Calculations on WPtAg (space group No. 129) with PET-OMat-S (machine-learned potential) yield a bulk modulus K of 172 GPa.
Calculations on HfNi (space group P4/nmm) with r2SCAN+rVV10 yield a density of states within about 0.2 eV of the Fermi energy of 1.127 states/eV per atom and an average vF of 2.039 10⁵ m/s.
Calculations on CuAuSn (space group No. 139) (+1.5% biaxial strain in the (001) plane) with DFT (r2SCAN) yield a density of states within about 0.2 eV of the Fermi energy of 0.293 states/eV per atom and an average of the two in-plane principal stresses (tension taken as positive) of 1.357 GPa.
With PET-OMat-S (machine-learned potential), we obtain for HfTa3Si2 (space group No. 42) an isotropic shear modulus μ (Hill approximation) of 105.2 GPa, a polycrystalline Young's modulus (Hill) of 265.9 GPa, a Poisson's ratio (Voigt–Reuss–Hill average) of 0.263, a longitudinal wave velocity of the polycrystalline aggregate of 5.043 km/s, an aggregate shear-wave velocity VS of 2.859 km/s and a Debye temperature derived from elastic moduli of 370.2 K.
With WC, we obtain for ordered Sn0.75Ge0.25O2 (space group No. 115) (+1% biaxial strain in the (110) plane) a calculated minimum vertical band gap of 1.477 eV.
With SOGGA, we obtain for Hg2Mg4S3Se3 (space group P3m1) a Debye temperature derived from elastic moduli of 207.9 K.
With r2SCAN+D3(BJ)-ATM, we obtain for zinc monoselenide (space group No. 136) (remark: without LO-TO splitting) a highest Γ-point phonon frequency of 234 cm^-1. As measured, ZnSe (zincblende, F-43m) has a highest zone-centre phonon of 207 cm⁻¹ (Raman scattering).
With DFT (r2SCAN), we obtain for Zn2HfO4 (space group C2/m) a ΔEf of -2.57 eV/atom.
With DFT-PBEsol, we obtain for chalcostibite copper antimony disulphide (space group No. 62) (+0.5% uniaxial strain along [001]) (remark: without LO-TO splitting) a highest Γ-point phonon frequency of 342 cm^-1. In experiments on CuSbS2 (chalcostibite, Pnma), the highest zone-centre phonon is 335 cm⁻¹ (film, Raman).
With rigid-ion Morse (force field), we obtain for anatase-type SnO2 (space group I41/amd) an average volume per atom of 13.2 Å3/atom. In experiments on SnO2 (P42/mnm), the volume is 11.91 Å³/atom (diffraction).
Calculations on ordered CsCuTe0.75Se0.25 (space group No. 8) (-4.5% uniaxial strain along [100], other dimensions held) with PBEsol+D3 yield an E_strained − E_unstrained of 6.403 meV/atom and an applied uniaxial stress (σ > 0 for tension) of -1.264 GPa.
Calculations on Ba2SrCl6 (space group No. 189) with r2SCAN+D3(BJ)-ATM yield a static dielectric constant ε0 of 9.2.